{"compound": "Sr2ZnAsBi", "space_group": "P-1", "system": "Lu substituting for Sr (3-fold site), 1 in 12", "method": "r2SCAN meta-GGA", "calculated maximum bandgap in the neighbourhood of the Fermi energy [eV]": 0.220, "calculated electronic gap between occupied and empty levels [eV]": 0.000}
{"compound": "HgCu2GeS4", "space_group": "Fmm2, No. 42", "measured": "HgCu2GeS4 (I-42m): volume 19.84 Å³/atom (diffraction)", "method": "DFT (PBEsol)", "volume [Å^3/atom]": 19.5}